Formula; Symmetry; Case; Method; Calculated band gap [eV]; experimental value
ordered Ba1.5Sr0.5Ag2S3; Cm; in the unit cell of Ba3SrAg4Se6; OFR2; 1.3; -
L12 CoPt3; -; +1.2% shear, axes [110] and [001]; HSE06; 0.0; -
NiAu3In2; P-3m1; -; AM05; 0.0; -
Sr6Se3TeS2; C2/m; -; HSE06; 3.0; -
Sn5Se3Te2; C2/m; on the lattice of Pb5Se3Te2; HSE06; 0.2; -
KRb3Pd2H4; Amm2; -2.4% uniaxial strain along [010]; r2SCAN; 1.2; -
Sn2F3I; Cmcm; -; HSE06; 3.3; -
ordered BaS0.5Se0.5; R-3m; under uniaxial strain of -2.4% in the [0001] direction; PBEsol+SOC; 1.8; -
BaCO3; R3m; -0.5% (0001) biaxial strain; HSE06; 6.3; -
PbGeTe3; P-31m; -; HSE06; 0.0; -
L21 Co2FeSi; -; +2.25% (001) biaxial strain; LDA; 0.0; -
VCu3; I4/mmm; -; mBEEF; 0.0; -
ordered La2Si1.5Ge0.5O7; Pm; -; HSE06; 6.3; -
Pd2CuSn; P4/mmm; -; r2SCAN; 0.0; -
alpha-CdP2; -; -1.2% (001) biaxial strain; M05-2X; 4.0; unstrained CdP2 (P43212): band gap = 2.02 eV (single crystal, 293 K)
Na3InI3Cl3; P1; -; HSE06; 2.7; -
SnO; Pmn21; -; HSE06; 2.1; SnO (P4/nmm): band gap = 0.7 eV
Lu2BiSbO6; R3; -; SCAN0; 4.9; -
TaMoIrPt; Pmmm; -; PBEsol+DMFT; 0.0; -
Sr3PCl3; Pm-3m; in the unit cell of Ca3PCl3; TPSSh; 1.8; -
RuWO4; I41md; -; HISS; 1.6; -
Ca2ClFAt2; P-4m2; -; mBEEF; 4.0; -
Cs4AuHCl2; P2/m; +0.5% uniaxial strain along [010]; LAK; 2.6; -
NbRhCu4; F-43m; at 6 GPa; r2SCAN-L; 0.0; -
ordered KInSi0.5Ge1.5O6; P1; -; PBEsol; 2.7; -
CsNa2P; R-3m; on the lattice of CsNa2As; SCAN0; 1.6; -
Ti3Pt4; I4/mmm; under uniaxial strain of +0.8% in the [100] direction; HSEsol; 0.0; -
FeGa2Si; P63/mmc; under biaxial strain of -3.6% in the (0001) plane, other dimensions fixed; HSE06; 0.0; -
ZrRuSn; P-62m; -; WC; 0.0; -
CaSn2S3; P-3m1; -; TM; 0.4; -
TiNb2Co6Ga3; Immm; -; PBEsol+DMFT; 0.0; -
SrNi2P2; I4/mmm; -; HSE06; 0.0; SrNi2P2 (Immm): band gap = 0 eV (a metal, no gap)